Computed values

formula  symmetry  theory  formation energy per atom [eV per atom]  measured
Sr3Zn2Si4  C2/m  r2SCAN  -0.52  -
Sr2Ag4SbAs3  P-4m2  r2SCAN  -0.50  -
PdZrTe3  P2_1/m  r2SCAN+rVV10  -0.70  -
Tl4PoSe5  I4/m  r2SCAN+rVV10  -0.31  -
Ca2Rh2Ga3  C2/m  r2SCAN  -0.72  -
ZnIn2Te2S2  P1  r2SCAN+rVV10  -0.62  -
AcZnPa2N5  I4/mcm  r2SCAN  -1.49  -
Nb4Ru  C2/m  r2SCAN  -0.15  -
PdBiSb  P2_13  r2SCAN  -0.26  -
Sc2Co  C2/m  r2SCAN  -0.15  Sc2Co (I4/mcm): formation enthalpy = -80.2 kJ/mol, or -0.277 eV per atom (give or take 0.02, by direct synthesis calorimetry)
CdGeTeO6  P-31c  r2SCAN  -1.44  -
C17H14BFN2O2  P2_1  r2SCAN+rVV10  -0.25  -
Ba3In2MoO9  P-3m1  r2SCAN  -2.53  -
LaTa2Fe3  P4/mmm  r2SCAN  0.15  -
Fe3Zn4  P6_3/m  r2SCAN  0.01  -
Y2PtGeSi  C2/m  r2SCAN  -1.14  -